Simulation summary

At the r2SCAN+U+rVV10 level, rhombohedral CrBr3 shows a density of states effective mass for electrons of 8.8 m₀, an effective density of states in the conduction band at 300 K of 6.5e+20 cm⁻³, an E(next same-spin CB) − E(lowest CB) of 0.00 eV, an energy separation to the opposite-spin conduction band minimum of 1.27 eV, an effective mass (holes) of 5.2 m₀ and a hole DOS effective mass of 8.5 m₀.
At the r2SCAN+rVV10 level, Rb3Sr2PaSe6 (#12) shows a density of states effective mass for electrons of 23 m₀, an effective density of states in the conduction band at 300 K of 2.8e+21 cm⁻³, an E_CB2 − E_CB1 of 0.16 eV, an effective mass (holes) of 2.9 m₀, a hole DOS effective mass of 6.4 m₀ and a valence band effective density of states Nv at 300 K of 4e+20 cm⁻³.
At the r2SCAN level, BaMgB2O5 (C2) shows a density of states effective mass for electrons of 0.53 m₀, an effective density of states in the conduction band at 300 K of 9.7e+18 cm⁻³, an E_CB2 − E_CB1 of 1.29 eV, an effective mass (holes) of 3.3 m₀, a hole DOS effective mass of 6.7 m₀ and a valence band effective density of states Nv at 300 K of 4.3e+20 cm⁻³.
At the r2SCAN+rVV10 level, CsAs2Se4 (#2) shows a density of states effective mass for electrons of 1.2 m₀, an effective density of states in the conduction band at 300 K of 3.4e+19 cm⁻³, an E_CB2 − E_CB1 of 0.10 eV, an effective mass (holes) of 1.3 m₀, a hole DOS effective mass of 2.1 m₀ and a valence band effective density of states Nv at 300 K of 7.7e+19 cm⁻³.
At the r2SCAN+U+rVV10 level, NaCdCrCl6 (#163) shows a density of states effective mass for electrons of 13 m₀, an effective density of states in the conduction band at 300 K of 1.2e+21 cm⁻³, an E(next same-spin CB) − E(lowest CB) of 0.00 eV, an effective mass (holes) of 5.0 m₀, a hole DOS effective mass of 4.6 m₀ and a valence band effective density of states Nv at 300 K of 2.5e+20 cm⁻³.
At the r2SCAN+rVV10 level, Sr2CdP2 (Cmc21) shows a density of states effective mass for electrons of 0.20 m₀, an effective density of states in the conduction band at 300 K of 2.3e+18 cm⁻³, an E_CB2 − E_CB1 of 0.56 eV, an effective mass (holes) of 0.52 m₀, a hole DOS effective mass of 0.63 m₀ and a valence band effective density of states Nv at 300 K of 1.3e+19 cm⁻³.
According to r2SCAN, RbSr2CdF8 (#47) has a density of states effective mass for electrons of 17 m₀, an effective density of states in the conduction band at 300 K of 1.7e+21 cm⁻³, an E(next same-spin CB) − E(lowest CB) of 4.92 eV, an effective mass (holes) of 3.2 m₀, a hole DOS effective mass of 6.2 m₀ and a valence band effective density of states Nv at 300 K of 3.9e+20 cm⁻³.
At the r2SCAN+U+rVV10 level, ilesite (MnSO4·4H2O) shows a density of states effective mass for electrons of 0.51 m₀, an effective density of states in the conduction band at 300 K of 9e+18 cm⁻³, an E(next same-spin CB) − E(lowest CB) of 0.69 eV, an effective mass (holes) of 15 m₀, a hole DOS effective mass of 12 m₀ and a valence band effective density of states Nv at 300 K of 1e+21 cm⁻³.
According to r2SCAN+U, CoPO4 (Pca21) has a density of states effective mass for electrons of 8.2 m₀, an effective density of states in the conduction band at 300 K of 5.9e+20 cm⁻³, an E(next same-spin CB) − E(lowest CB) of 0.00 eV, an energy separation to the opposite-spin conduction band minimum of 0.04 eV, an effective mass (holes) of 14 m₀ and a hole DOS effective mass of 10 m₀.
According to r2SCAN+rVV10, KLiWS4 (#11) has a density of states effective mass for electrons of 1.5 m₀, an effective density of states in the conduction band at 300 K of 4.7e+19 cm⁻³, an E_CB2 − E_CB1 of 0.26 eV, an effective mass (holes) of 1.4 m₀, a hole DOS effective mass of 2.0 m₀ and a valence band effective density of states Nv at 300 K of 7.1e+19 cm⁻³.
According to r2SCAN+rVV10, RbTlSrCl6 (#163) has a density of states effective mass for electrons of 1.6 m₀, an effective density of states in the conduction band at 300 K of 5.1e+19 cm⁻³, an E_CB2 − E_CB1 of 0.00 eV, an effective mass (holes) of 17 m₀, a hole DOS effective mass of 21 m₀ and a valence band effective density of states Nv at 300 K of 2.3e+21 cm⁻³.
At the r2SCAN+rVV10 level, C14H18Br4GeN2 (#12) shows a density of states effective mass for electrons of 1.8 m₀, an effective density of states in the conduction band at 300 K of 6e+19 cm⁻³, an E_CB2 − E_CB1 of 0.84 eV, an effective mass (holes) of 1.7 m₀, a hole DOS effective mass of 4.4 m₀ and a valence band effective density of states Nv at 300 K of 2.3e+20 cm⁻³.
According to r2SCAN+rVV10, CaHgBr2 (#166) has a density of states effective mass for electrons of 2.5 m₀, an effective density of states in the conduction band at 300 K of 9.9e+19 cm⁻³, an E_CB2 − E_CB1 of 0.01 eV, an effective mass (holes) of 1.8 m₀, a hole DOS effective mass of 5.3 m₀ and a valence band effective density of states Nv at 300 K of 3.1e+20 cm⁻³.
Experimentally, BS (R-3m) has a hole mass of 0.93 m_e (in the basal plane, 295 K, micro-ARPES). At the r2SCAN+rVV10 level, BS (#164) shows a density of states effective mass for electrons of 2.5 m₀, an effective density of states in the conduction band at 300 K of 1e+20 cm⁻³, an E_CB2 − E_CB1 of 0.45 eV, an effective mass (holes) of 0.62 m₀, a hole DOS effective mass of 1.0 m₀ and a valence band effective density of states Nv at 300 K of 2.6e+19 cm⁻³.
At the r2SCAN+rVV10 level, C24H36N10Ni (#2) shows a density of states effective mass for electrons of 7.1 m₀, an effective density of states in the conduction band at 300 K of 4.7e+20 cm⁻³, an E_CB2 − E_CB1 of 0.52 eV, an effective mass (holes) of 8.7 m₀, a hole DOS effective mass of 8.8 m₀ and a valence band effective density of states Nv at 300 K of 6.5e+20 cm⁻³.
According to r2SCAN, RbCu(BF4)2 (R-3) has a density of states effective mass for electrons of 0.72 m₀, an effective density of states in the conduction band at 300 K of 1.5e+19 cm⁻³, an E_CB2 − E_CB1 of 2.86 eV and a valence-band separation Ev1 − Ev2 of 0.00 eV.
According to r2SCAN, Cu4TiSe4 (I-42m) has a density of states effective mass for electrons of 2.9 m₀, an effective density of states in the conduction band at 300 K of 1.2e+20 cm⁻³, an E_CB2 − E_CB1 of 0.05 eV, an effective mass (holes) of 1.8 m₀, a hole DOS effective mass of 4.6 m₀ and a valence band effective density of states Nv at 300 K of 2.5e+20 cm⁻³.
At the r2SCAN+U level, Ag3UBr2F6 (#12) shows a density of states effective mass for electrons of 37 m₀, an effective density of states in the conduction band at 300 K of 5.7e+21 cm⁻³, an E(next same-spin CB) − E(lowest CB) of 0.00 eV, an energy separation to the opposite-spin conduction band minimum of 0.06 eV, an effective mass (holes) of 1.8 m₀ and a hole DOS effective mass of 2.9 m₀.
According to r2SCAN+rVV10, CsScBr4 (C2/c) has a density of states effective mass for electrons of 9.7 m₀, an effective density of states in the conduction band at 300 K of 7.5e+20 cm⁻³, an E_CB2 − E_CB1 of 0.00 eV, an effective mass (holes) of 2.7 m₀, a hole DOS effective mass of 5.5 m₀ and a valence band effective density of states Nv at 300 K of 3.2e+20 cm⁻³.
At the r2SCAN level, ordered Cs0.5K0.5C (#62) shows a density of states effective mass for electrons of 3.1 m₀, an effective density of states in the conduction band at 300 K of 1.4e+20 cm⁻³, an E_CB2 − E_CB1 of 0.00 eV, an effective mass (holes) of 3.3 m₀, a hole DOS effective mass of 10 m₀ and a valence band effective density of states Nv at 300 K of 7.9e+20 cm⁻³.
At the r2SCAN+rVV10 level, SrHgTc2O8 (#164) shows a density of states effective mass for electrons of 3.2 m₀, an effective density of states in the conduction band at 300 K of 1.5e+20 cm⁻³, an E_CB2 − E_CB1 of 0.00 eV, an effective mass (holes) of 3.2 m₀, a hole DOS effective mass of 2.6 m₀ and a valence band effective density of states Nv at 300 K of 1.1e+20 cm⁻³.
At the r2SCAN+U level, Cu5MnF12 (#12) shows a density of states effective mass for electrons of 2.6 m₀, an effective density of states in the conduction band at 300 K of 1.1e+20 cm⁻³, an E(next same-spin CB) − E(lowest CB) of 0.17 eV, an effective mass (holes) of 2.5 m₀, a hole DOS effective mass of 3.9 m₀ and a valence band effective density of states Nv at 300 K of 1.9e+20 cm⁻³.
According to r2SCAN, InGaAl2S6 (C2/c) has a density of states effective mass for electrons of 0.36 m₀, an effective density of states in the conduction band at 300 K of 5.5e+18 cm⁻³, an E_CB2 − E_CB1 of 0.83 eV, an effective mass (holes) of 2.0 m₀, a hole DOS effective mass of 2.3 m₀ and a valence band effective density of states Nv at 300 K of 8.8e+19 cm⁻³.
According to r2SCAN+rVV10, K3Bi2ScTe6 (C2/m) has a density of states effective mass for electrons of 2.5 m₀, an effective density of states in the conduction band at 300 K of 1e+20 cm⁻³, an E_CB2 − E_CB1 of 0.11 eV, an effective mass (holes) of 0.74 m₀, a hole DOS effective mass of 4.7 m₀ and a valence band effective density of states Nv at 300 K of 2.5e+20 cm⁻³.
At the r2SCAN+U level, BaLaCrTiO6 (#216) shows a density of states effective mass for electrons of 2.1 m₀, an effective density of states in the conduction band at 300 K of 7.7e+19 cm⁻³, an E(next same-spin CB) − E(lowest CB) of 0.34 eV, an effective mass (holes) of 3.1 m₀, a hole DOS effective mass of 4.1 m₀ and a valence band effective density of states Nv at 300 K of 2.1e+20 cm⁻³.
According to r2SCAN, ordered Ga0.5Al0.5As0.5P0.5 (#160) has a density of states effective mass for electrons of 0.70 m₀, an effective density of states in the conduction band at 300 K of 1.5e+19 cm⁻³, an E_CB2 − E_CB1 of 0.14 eV, an effective mass (holes) of 0.46 m₀, a hole DOS effective mass of 1.3 m₀ and a valence band effective density of states Nv at 300 K of 3.7e+19 cm⁻³.
According to r2SCAN, Na2ZnSi3O8 (#4) has a density of states effective mass for electrons of 0.48 m₀, an effective density of states in the conduction band at 300 K of 8.3e+18 cm⁻³, an E_CB2 − E_CB1 of 2.04 eV, an effective mass (holes) of 4.9 m₀, a hole DOS effective mass of 9.1 m₀ and a valence band effective density of states Nv at 300 K of 6.9e+20 cm⁻³.
At the r2SCAN+rVV10 level, TlTaBr6 (#15) shows a density of states effective mass for electrons of 1.5 m₀, an effective density of states in the conduction band at 300 K of 4.8e+19 cm⁻³, an E_CB2 − E_CB1 of 0.14 eV, an effective mass (holes) of 1.6 m₀, a hole DOS effective mass of 1.8 m₀ and a valence band effective density of states Nv at 300 K of 6e+19 cm⁻³.
According to r2SCAN+rVV10, NaMnBi (#129) has a density of states effective mass for electrons of 2.2 m₀, an effective density of states in the conduction band at 300 K of 8.3e+19 cm⁻³, an E(next same-spin CB) − E(lowest CB) of 0.00 eV, an effective mass (holes) of 0.47 m₀, a hole DOS effective mass of 2.2 m₀ and a valence band effective density of states Nv at 300 K of 8e+19 cm⁻³.
According to r2SCAN+rVV10, TlSbO3 (#182) has a density of states effective mass for electrons of 3.8 m₀, an effective density of states in the conduction band at 300 K of 1.9e+20 cm⁻³, an E_CB2 − E_CB1 of 0.05 eV, an effective mass (holes) of 0.83 m₀, a hole DOS effective mass of 0.82 m₀ and a valence band effective density of states Nv at 300 K of 1.9e+19 cm⁻³.
At the r2SCAN+U level, NaPbFeO4 (#26) shows a density of states effective mass for electrons of 0.33 m₀, an effective density of states in the conduction band at 300 K of 4.8e+18 cm⁻³, an E(next same-spin CB) − E(lowest CB) of 0.81 eV, an effective mass (holes) of 4.8 m₀, a hole DOS effective mass of 10 m₀ and a valence band effective density of states Nv at 300 K of 8.2e+20 cm⁻³.
According to r2SCAN, Lu3TaO7 (#2) has a density of states effective mass for electrons of 3.9 m₀, an effective density of states in the conduction band at 300 K of 1.9e+20 cm⁻³, an E_CB2 − E_CB1 of 0.12 eV, an effective mass (holes) of 2.6 m₀, a hole DOS effective mass of 3.2 m₀ and a valence band effective density of states Nv at 300 K of 1.4e+20 cm⁻³.